DFT results

YNbO4 (space group P-4m2, #115), pressurized to 8 GPa | DFT-PBE | mean atomic volume: 11.2 Å³/atom [experimental value: YNbO4 (C2/c) at ambient pressure: volume 12.36 Å³/atom (diffraction)]
Au2P3 (space group C2/m, #12), ε_[010] = +0.8%, uniaxial | DFT-PBEsol | first-shell Au bond distance (max.): 2.347 Å | ⟨ε_⊥⟩: -0.329 %